At the PET-OMat-S (machine-learned potential) level, NiPtFe2 in No. 12 shows an energy of formation of -0.09 eV per atom. At the DFT (LDA) level, ordered Zr0.5Ti0.5Si in No. 26 (remark: doubtful: it includes the strain energy of another functional's geometry) shows an energy of formation of -0.91 eV per atom. According to LAK, GaAlIn6As4Sb4 in No. 6 (remark: doubtful: it includes the strain energy of another functional's geometry) has an energy of formation of -0.36 eV per atom. According to PET-OMat-S+D3(BJ) (machine-learned potential), AlIn2P2As in No. 44 has an energy of formation of -0.29 eV per atom. At the DFT-PBE level, a 2D slab of PtMnSe3S shows an energy of formation of -0.41 eV per atom. At the DFT-PBEsol level, a sheet of HgGeBr6 shows an energy of formation of -0.62 eV per atom. According to MACE-MPA-0 (machine-learned potential), LaSbOSe2 in No. 129 has an energy of formation of -1.76 eV per atom. According to PET-OMat-S (machine-learned potential), In6As5P in Cm has an energy of formation of -0.23 eV per atom. According to rev-vdW-DF2, Fe2PCl in No. 99 has an energy of formation of -0.14 eV per atom. According to MACE-MPA-0 (machine-learned potential), CoNi4AlSi4 in Cmmm has an energy of formation of -0.40 eV per atom. At the DFT-PBE level, MoTiBa3O8 in No. 160 shows an energy of formation of -2.78 eV per atom. According to PBE+D3(BJ), InGaAlAs3 in P3m1 (remark: doubtful: it includes the strain energy of another functional's geometry) has an energy of formation of -0.27 eV per atom. According to DFT-PBEsol, fergusonite LaNbO4 in C2/c has an energy of formation of -3.21 eV per atom. According to SevenNet-0+D3(BJ) (machine-learned potential), AlGaInP3 in No. 8 has an energy of formation of -0.39 eV per atom. According to DFT-PBE, NbSSe in No. 160 (remark: doubtful: it includes the strain energy of another functional's geometry) has an energy of formation of -0.93 eV per atom. According to PBE+D3(BJ), PbCa3I8 in No. 164 has an energy of formation of -1.70 eV per atom. According to PBE+D3(BJ), a 2D slab of zirconium(IV) sulfide in No. 194 (1L) has an energy of formation of -1.41 eV per atom. According to rVV10, TaWMoS6 in Cm has an energy of formation of -1.01 eV per atom. At the MS2 level, a sheet of InGa3Se4 in Cm (1 layer) (remark: doubtful: it includes the strain energy of another functional's geometry) shows an energy of formation of -0.55 eV per atom. According to DFT-PBE, sulphur trioxide in No. 167 (remark: doubtful) has an energy of formation of -0.18 eV per atom. Measurements on SO3 (β, P21/c) find a formation enthalpy of -105.92 kcal/mol (298 K). At the DFT (LDA) level, ordered Ge0.5Si0.5O2 in No. 14 (remark: doubtful: it includes the strain energy of another functional's geometry) shows an energy of formation of -2.57 eV per atom. According to revPBE, Rh2Sn in Pnma (remark: doubtful: it includes the strain energy of another functional's geometry) has an energy of formation of -0.23 eV per atom. According to DFT (LDA), SnMoS2Se2 in Cm (remark: doubtful: it includes the strain energy of another functional's geometry) has an energy of formation of -0.40 eV per atom. At the DFT-PBE level, SnGe2SeTe2 in No. 156 shows an energy of formation of -0.20 eV per atom. At the DFT (r2SCAN) level, tetragonal PWO shows an energy of formation of -2.09 eV per atom. In the lab, PbWO4 (I41/a) shows a formation enthalpy of -1121 kJ/mol, or -1.937 eV/atom (298 K, Kubaschewski's thermochemical tables). According to DFT-PBE, Zr3WRu2Si3 in Amm2 has an energy of formation of -0.83 eV per atom. According to DFT (r2SCAN), Ni3PtGeSi3 in No. 6 (remark: doubtful: it includes the strain energy of another functional's geometry) has an energy of formation of -0.47 eV per atom. At the MACE-MPA-0 (machine-learned potential) level, M'-yttrium tantalate shows an energy of formation of -3.43 eV per atom. Experiment gives it a formation enthalpy of -2067 kJ/mol, or -3.571 eV/atom (M' monoclinic, powder, 298 K, oxide melt solution calorimetry with literature oxide enthalpies). According to PET-MAD-S 1.6 (machine-learned potential), YSeH in P-6m2 has an energy of formation of -1.65 eV per atom. At the DFT (r2SCAN) level, SnSi2Ge3 in No. 31 shows an energy of formation of 0.05 eV per atom. At the DFT-PBE level, Cd2BeMg2Te5 in No. 160 shows an energy of formation of -0.55 eV per atom. At the PBE+D3 level, In7As2Sb5 in No. 160 (remark: doubtful: it includes the strain energy of another functional's geometry) shows an energy of formation of -0.15 eV per atom.